Compound	Symmetry	System	Method	Remark	Result	lab value
Fe3Ge	Pm-3m	-	HSE06	-	density of electronic states g(E) within roughly 0.4 eV on either side of the Fermi level 0.316 states/eV per atom; near-E<sub>F</sub> spin polarization -17.96 %; maximum site-projected spin moment 2.950 μ_B	ordered moment 2.2 μB (for Fe, by magnetisation measurements)
Ca<sub>7</sub>Ba<sub>2</sub>	P-31m	Hf<sub>Ca</sub> defect (next to 6 Ba and 6 Ca), 4.76% Hf	r2SCAN	-	density of electronic states g(E) within roughly 0.4 eV on either side of the Fermi level 1.288 states/eV per atom	-
Rb2Se5	C2/m	-	PET-OMat-S+D3(BJ) (machine-learned potential)	-	polycrystalline shear modulus in the Voigt-Reuss-Hill approximation 10.57 GPa; aggregate Young's modulus Y (VRH) 26.98 GPa; Poisson's ratio (Voigt–Reuss–Hill average) 0.276; polycrystalline longitudinal sound velocity 2.756 km/s; isotropic aggregate V<sub>S</sub> 1.534 km/s; θ<sub>D</sub>^el 163.9 K	-
MnLaF<sub>5</sub>	C2/c	Ca<sub>La</sub> defect, 1 in 4	r2SCAN	not the ground state	total spin moment per cell 19 μ_B; maximum site-projected spin moment 4.143 μ_B	-
GaNi<sub>3</sub>La<sub>2</sub>Ge<sub>4</sub>	P-4m2	Ga<sub>La</sub><sup>0</sup> defect, 30-atom cell	PBEsol	-	density of electronic states g(E) within roughly 0.4 eV on either side of the Fermi level 0.454 states/eV per atom	-
CoRhLa<sub>6</sub>	R-3	-	HSEsol	-	density of electronic states g(E) within roughly 0.4 eV on either side of the Fermi level 0.877 states/eV per atom	-
Pt<sub>2</sub>HfS<sub>6</sub>	R-3	two-dimensional (2D) nanosheet, 3 layers	optB88-vdW	-	ionisation energy 6.26 eV	-
NbIrZn	P-62m	Li substituting for Zn, 1 in 9	LDA	-	density of electronic states g(E) within roughly 0.4 eV on either side of the Fermi level 0.686 states/eV per atom	-